Crystal & Symmetry & System & Theory & Remark & Result & expt. \\
\hline
tetragonal Ba1 O2 S1 Sn1 & P4mm & - & revPBE & doubtful & DOS near E$_F$ (about ±0.2 eV) 0.042 states/eV per atom & - \\
tetragonal C1 N3 Nb2 Zr2 & I4/mmm & at 10 GPa & revTPSS & - & DOS near E$_F$ (about ±0.2 eV) 0.354 states/eV per atom & - \\
trigonal C1 Ge2 Si2 Ta1 & P3m1 & - & RPBE & - & DOS near E$_F$ (about ±0.2 eV) 0.330 states/eV per atom & - \\
trigonal In-Al-Bi compound InAl$_2$Bi$_3$ & P3m1 & on the lattice of InAl2Sb3 & r²SCAN+rVV10 & doubtful & DOS near E$_F$ (about ±0.2 eV) 0.464 states/eV per atom & - \\
hexagonal titanium cobalt silicide TiCoSi & P-62m & - & DFT (PBE) & - & DOS near E$_F$ (about ±0.2 eV) 0.750 states/eV per atom & - \\
cubic bismuth titanium oxide BiTiO$_3$ & Pm-3m & at 4 GPa & DFT (r2SCAN) & - & DOS near E$_F$ (about ±0.2 eV) 0.460 states/eV per atom & - \\
WMo & Amm2 & +1.5% uniaxial strain along [010] & optB86b-vdW & - & DOS near E$_F$ (about ±0.2 eV) 0.538 states/eV per atom & - \\
Ti2SSe2Te & P3m1 & - & LAK & - & DOS near E$_F$ (about ±0.2 eV) 0.477 states/eV per atom & - \\
hexagonal Ti-Ag compound Ti$_2$Ag & P6$_3$/mmc & on the lattice of Ti2Ga & PW91 & - & DOS near E$_F$ (about ±0.2 eV) 1.373 states/eV per atom; spin polarization near the Fermi level 10.39 %; largest atomic spin magnetic moment 0.682 Bohr magnetons & - \\
beta-molybdenum monoboride & Cmcm & - & DFT (r2SCAN) & - & DOS near E$_F$ (about ±0.2 eV) 0.425 states/eV per atom; average band velocity magnitude at E$_F$ 6.097 10⁵ m/s; m.p. 2686 K & melting point = 2600 °C (β, orthorhombic) \\
TaZrC2 & P4/mmm & - & DFT (PBE) & - & DOS near E$_F$ (about ±0.2 eV) 0.290 states/eV per atom; average band velocity magnitude at E$_F$ 7.466 10⁵ m/s; G$_H$ 201.2 GPa; Hill-averaged Young's modulus 484.2 GPa; elastic constant C$_{11}$ 520.9 GPa; elastic constant C$_{12}$ 178.6 GPa & - \\
BeHg2Zn & P21 & -0.5% uniaxial strain along [001] & DFT (PBEsol) & - & DOS near E$_F$ (about ±0.2 eV) 0.279 states/eV per atom; strain energy 0.074 meV atom⁻¹; tension-positive uniaxial stress -0.127 GPa & - \\
SbBN2 & P-6m2 & - & optB86b-vdW & - & DOS near E$_F$ (about ±0.2 eV) 0.479 states/eV per atom; average band velocity magnitude at E$_F$ 4.478 10⁵ m/s & - \\
tetragonal Mn-Co-Pt compound Mn$_5$Co$_3$Pt$_2$ & P4/mmm & - & DFT (PBE) & - & DOS near E$_F$ (about ±0.2 eV) 0.819 states/eV per atom; spin polarization near the Fermi level 60.19 %; largest atomic spin magnetic moment 3.633 Bohr magnetons & - \\
monoclinic C2 Ge2 Si3 Sn1 & Pm & +1.6% biaxial strain in the (010) plane & DFT (PBEsol) & - & DOS near E$_F$ (about ±0.2 eV) 0.084 states/eV per atom; strain energy 6.708 meV atom⁻¹; direction-averaged in-plane stress σ$_{ip}$ (positive for tension) 4.014 GPa & - \\
orthorhombic titanium tungsten nitride TiW$_3$N$_2$ & Imm2 & - & LAK & - & DOS near E$_F$ (about ±0.2 eV) 0.326 states/eV per atom & - \\
monoclinic Si1 Te6 Ti2 & C2/m & +2% biaxial strain in the (001) plane, other dimensions held & r²SCAN+rVV10 & - & DOS near E$_F$ (about ±0.2 eV) 0.391 states/eV per atom & - \\
YRh2Si2 & I4/mmm & at 4 GPa & DFT (r2SCAN) & - & DOS near E$_F$ (about ±0.2 eV) 0.394 states/eV per atom & - \\
Ta3NbC4 & Pm-3m & - & DFT (PBE) & doubtful & DOS near E$_F$ (about ±0.2 eV) 0.332 states/eV per atom & - \\
LaMnCo & Imma & -1.5% biaxial strain in the (001) plane & LDA (VWN) & - & DOS near E$_F$ (about ±0.2 eV) 0.933 states/eV per atom; spin polarization near the Fermi level -9.95 %; largest atomic spin magnetic moment 2.601 Bohr magnetons & - \\
Ag2Ni3Sn2 & C2/m & +0.75% uniaxial strain along [010] & rSCAN & - & DOS near E$_F$ (about ±0.2 eV) 0.575 states/eV per atom; strain energy 0.245 meV atom⁻¹; tension-positive uniaxial stress 0.527 GPa & - \\
trigonal barium titanium vanadium sulfide Ba$_2$TiVS$_6$ & P-3m1 & -1% biaxial strain in the (0001) plane & DFT (PBE) & doubtful & DOS near E$_F$ (about ±0.2 eV) 0.339 states/eV per atom; spin polarization near the Fermi level 48.26 % & - \\
β′-AuZn & - & at 8 GPa & DFT (r2SCAN) & - & DOS near E$_F$ (about ±0.2 eV) 0.218 states/eV per atom; average band velocity magnitude at E$_F$ 15.53 10⁵ m/s & - \\
cubic yttrium manganese iron oxide Y$_2$MnFeO$_6$ & Fm-3m & on the lattice of La2MnFeO6 & DFT-LDA & - & DOS near E$_F$ (about ±0.2 eV) 0.266 states/eV per atom; spin polarization near the Fermi level -98.04 %; largest atomic spin magnetic moment 3.529 Bohr magnetons & - \\
tetragonal titanium mononitride & I4/mmm & - & LDA (VWN) & - & DOS near E$_F$ (about ±0.2 eV) 0.648 states/eV per atom; average band velocity magnitude at E$_F$ 3.629 10⁵ m/s; largest atomic spin magnetic moment 0.000 Bohr magnetons & - \\
orthorhombic ordered W$_{0.5}$Mo$_{0.5}$N & Pmm2 & +1.5% uniaxial strain along [100] & DFT (PBE) & - & DOS near E$_F$ (about ±0.2 eV) 0.542 states/eV per atom; average band velocity magnitude at E$_F$ 5.276 10⁵ m/s; strain energy 3.608 meV atom⁻¹; tension-positive uniaxial stress 7.440 GPa & - \\
CuCo2AlO4 & C2/m & - & AM05 & - & DOS near E$_F$ (about ±0.2 eV) 0.320 states/eV per atom & - \\
monoclinic ordered Hf$_{0.8}$Ti$_{0.2}$N & C2/m & +4.5% shear strain between [010] and [001] & DFT (PBEsol) & - & DOS near E$_F$ (about ±0.2 eV) 0.348 states/eV per atom; strain energy 14.87 meV atom⁻¹; tangential stress 9.656 GPa & - \\
orthorhombic titanium monosilicide & Cmmm & +0.5% biaxial strain in the (010) plane & DFT (PBEsol) & - & DOS near E$_F$ (about ±0.2 eV) 0.535 states/eV per atom; average band velocity magnitude at E$_F$ 4.447 10⁵ m/s; strain energy 0.296 meV atom⁻¹; direction-averaged in-plane stress σ$_{ip}$ (positive for tension) 1.103 GPa & - \\
L12 Fe$_3$Ge & - & - & DFT (r2SCAN) & - & DOS near E$_F$ (about ±0.2 eV) 0.482 states/eV per atom; average band velocity magnitude at E$_F$ 4.695 10⁵ m/s; spin polarization near the Fermi level 6.68 %; largest atomic spin magnetic moment 2.590 Bohr magnetons & ordered moment = 2.2 μB (for Fe, magnetization and Mossbauer spectroscopy) \\
monoclinic W-Mo compound WMo$_2$ & C2/m & - & RPBE & - & DOS near E$_F$ (about ±0.2 eV) 0.536 states/eV per atom & - \\
rhombohedral platinum nickel germanide PtNi$_3$Ge$_4$ & R3 & - & DFT (PBE) & - & DOS near E$_F$ (about ±0.2 eV) 0.399 states/eV per atom & - \\